r²SCAN+rVV10 predicts that zinc-blende HgTe (remark: without LO-TO splitting) has a highest zone-center phonon of 106 cm⁻¹. In the lab, HgTe (zinc blende, F-43m) shows a highest zone-centre phonon of 116 cm⁻¹ (film, 1.5 K, resonant Raman scattering). r²SCANh gives hexagonal CuS (remark: without LO-TO splitting) a highest zone-center phonon of 485 cm⁻¹. As measured, CuS (hexagonal, P63/mmc) has a highest zone-centre phonon of 474 cm⁻¹ (film, Raman spectroscopy).